Simulation summary

At the LDA level, Sc2GeSiO7 (Cm) (remark: doubtful: it includes the strain energy of another functional's geometry) shows a formation energy of -3.2 eV atom⁻¹. According to rVV10, SrSnBr4 (P4/nmm, #129) (at 2 GPa) has a reciprocal of the direction-averaged inverse hole effective mass of 0.920 m0. At the r2SCAN level, Na3VF7 (P4/mbm, #127) shows a net spin moment of 0.1 μB/atom. At the PET-OMat-S (machine-learned potential) level, MnFeCo3Pd3 (R-3m, #166) shows a formation energy of 0.0 eV atom⁻¹. According to PET-OMAD-S (machine-learned potential), Mg3ZnO4 (Pm-3m, #221) has a wavenumber of the lowest-lying optical phonon at the Brillouin zone centre (negative if imaginary) of 191.2 cm⁻¹. At the SevenNet-0 (machine-learned potential) level, BaSrNbZrO6 (Pmmm, #47) shows a formation energy of -3.0 eV atom⁻¹. At the r2SCAN level, K2BrI (P4/mmm, #123) shows a conduction-band effective mass of 0.34 m0. At the EAM (force field) level, CoNi2Cu (C2/m, #12) shows a wavenumber of the lowest-lying optical phonon at the Brillouin zone centre (negative if imaginary) of 134.4 cm⁻¹. According to GFN1-xTB (tight binding), WMo3S2Se6 (Cm) (-1.5% biaxial strain in the (100) plane) (remark: doubtful: it relaxed to a cell whose proportions differ from the given one's by over 8%) has a reciprocal of the direction-averaged inverse hole effective mass of 0.976 m0, a strain energy of 4.703 meV atom⁻¹ and an average in-plane normal stress (+ tensile, − compressive) of -2.695 GPa. According to PET-OMAD-S (machine-learned potential), PbCdH4 (P4/mmm, #123) (at 2 GPa) has a cell volume per atom of 12 Å³/atom. At the PBEsol level, a two-dimensional (2D) nanosheet of ReW2S3Se3 shows an average nearest-neighbour interatomic distance of 2.431 Å, a distance between the outermost atomic planes of 3.286 Å, an a-axis lattice constant of 5.494 Å and an average distance from the Re site to its 6 nearest neighbors of 2.450 Å. At the r2SCAN level, a two-dimensional (2D) nanosheet of Ga2SeS (remark: doubtful) shows a VBM depth below vacuum of 6.2 eV. At the PET-MAD-S 1.6+D3(BJ) (machine-learned potential) level, InSbSeTe2 (Cm, #8) shows a bulk elastic modulus of 28 GPa. At the PBE level, TiIrSi2 (P21/m) shows a computed band-gap energy of 0.0 eV. At the PBE level, ZnO (P42/mnm) (remark: without LO-TO splitting) shows a highest-frequency Γ mode without LO–TO splitting of 550 cm⁻¹. As measured, ZnO (P63mc) has a highest zone-centre phonon of 552 cm⁻¹ (the silent B1 mode, at 10 K, by inelastic neutron scattering, on a single crystal). At the HSE06 level, Ga2AlN3 (P3m1, #156) (P3m1 order with 33% unlike pairs) (remark: doubtful: it includes the strain energy of another functional's geometry) shows a relative energy taking the P3m1 atomic ordering with 17% unlike-species pairs as zero of 0.671 meV atom⁻¹. At the PBEsol level, PdNi6In5 (Imm2, #44) (+2% biaxial strain in the (001) plane) shows a DOS near E_F (about ±0.4 eV) of 0.635 states/eV per atom, a strain energy of 7.731 meV atom⁻¹ and an average in-plane normal stress (+ tensile, − compressive) of 3.695 GPa. According to PBEsol, La2ScBiO6 (P4/mmm, #123) (at 3 GPa) has a DOS near E_F (about ±0.2 eV) of 0.449 states/eV per atom. According to PBEsol, a two-dimensional (2D) nanosheet of V2MoReSeS7 (on the lattice of W2MoReSeS7) has a largest single-site spin moment (m_max) of 0.512 μB. According to PBE, hexagonal LiIO3 (+1% biaxial strain in the (0001) plane) (remark: without LO-TO splitting) has a highest-frequency Γ mode without LO–TO splitting of 766 cm⁻¹. In the lab, unstrained LiIO3 (P63) shows a highest zone-centre phonon of 848 cm⁻¹ (single crystal, E1 polar mode, Raman). At the PBEsol level, CaSi2 (I41/amd, #141) (on the lattice of LaSi2) shows a bulk resistivity × MFP, c direction of 31.30 10⁻¹⁶ Ω m². According to r2SCAN, NbW3S8 (Pmm2) has a DOS near E_F (about ±0.4 eV) of 0.220 states/eV per atom. At the PBE+D3(BJ) level, zinc-blende InP (F-43m) shows a cell volume per atom of 26 Å³/atom. Experiment gives it a volume of 25.03 Å³/atom (diffraction). At the HSE06@PBE level, HfPtS4 (P2/m) shows a computed lowest direct band-gap energy E_dir of 1.880 eV. According to PBE, B1 SrS (remark: without LO-TO splitting) has a highest-frequency Γ mode without LO–TO splitting of 174 cm⁻¹. As measured, it has a zone-centre TO phonon of 194 cm⁻¹ (NaCl type). According to PBE+D3, GaAlN2 (P3m1) (remark: without LO-TO splitting) has a highest-frequency Γ mode without LO–TO splitting of 701 cm⁻¹. According to PBEsol, cubic perovskite BaTiO3 (-2.4% uniaxial strain along [111]) has a cell volume per atom of 12 Å³/atom. Experiment gives unstrained BaTiO3 (Pm-3m) a volume of 12.87 Å³/atom (diffraction). At the optB88-vdW level, InGaSe2 (P3m1, #156) (-0.75% biaxial strain in the (0001) plane) shows a computed lowest direct band-gap energy E_dir of 0.676 eV. According to mBJ, K2ZnZrO4 (F-43m, #216) has a computed band-gap energy of 4.5 eV. At the LDA level, CrFeNiCu (P4mm) shows a net spin moment of 0.6 μB/atom. According to PBE, Nb4SiCN2 (C2/m) (+3% biaxial strain in the (001) plane) has an a-axis lattice constant of 10.65 Å, a b-axis length of 3.187 Å, a unit cell dimension c of 6.747 Å, a ρ of 6.447 g/cm³, an average nearest-neighbour interatomic distance of 2.206 Å and a shortest C nearest-neighbour distance of 2.098 Å. At the SevenNet-l3i5 (machine-learned potential) level, Hf3Si3N8 (R3, #146) (remark: without LO-TO splitting) shows a highest-frequency Γ mode without LO–TO splitting of 851 cm⁻¹.